First-principles data

Calculations on Ca₂SeTe (P-6m2) with vdW-DF3-opt2 yield a volume of 35.3 Å³ per atom.
With r²SCAN+SOC, we obtain for Ta₂SrK₂O₇ (I4/mmm) (at 3 GPa) a volume of 14.0 Å³ per atom. Measurements on Ta2SrK2O7 (I4/mmm) at ambient pressure find a volume of 14.42 Å³/atom (diffraction).